First-principles data

HISS+SOC gives Al₂As₈Ga₃In₃ (R3m, No. 160) (on the lattice of In3Ga3Al2Sb8) a calculated bandgap of 0.00 eV. r2SCAN+SOC predicts that C₂NbTi (Pmmn, No. 59) has an electronic density of states near the Fermi level (within about 0.2 eV) of 0.298 states/eV per atom. DFT-PBEsol predicts that ordered NbAs₀.₅P₀.₅ (Imm2, No. 44) has a lowest q = 0 optical phonon frequency ν_opt (minus sign if imaginary) of 159.7 cm-1. In experiments on unstrained AgPt3 (Pm-3m), the volume is 14.83 Å³/atom (diffraction). DFT-HSE06 predicts that L1₂-ordered AgPt₃ (+1% uniaxial strain along [110]) has a volume of 15.6 Å³/atom. DFT-r2SCAN predicts that Au6LiAg (Cmmm) (-1.5% uniaxial strain along [010]) has an electronic density of states near the Fermi level (within about 0.2 eV) of 0.280 states/eV per atom, an E_strain of 0.562 meV atom⁻¹ and a uniaxial stress σ (positive in tension) of -0.674 GPa. DFT-r2SCAN predicts that Ag₃SeTe₅Tl₃ (Cm, No. 8) has an electronic density of states near the Fermi level (within about 0.4 eV) of 0.609 states/eV per atom, a maximum phonon frequency at Γ (simulation cell) of 124.2 cm-1 and an enthalpy of mixing ΔH_mix from the R3̄m end members AgTlSe₂ and AgTlTe₂ of 3.200 meV atom⁻¹. DFT-HSE06 predicts that Al₅In₂Sb₇ (R3m, No. 160) (on the lattice of In2Ga5Sb7) has a calculated bandgap of 1.23 eV. PET-MAD-S 1.6 (machine-learned potential) gives Br₄HfI₂Rb₂ (C2/m, No. 12) a volume of 37.6 Å³/atom.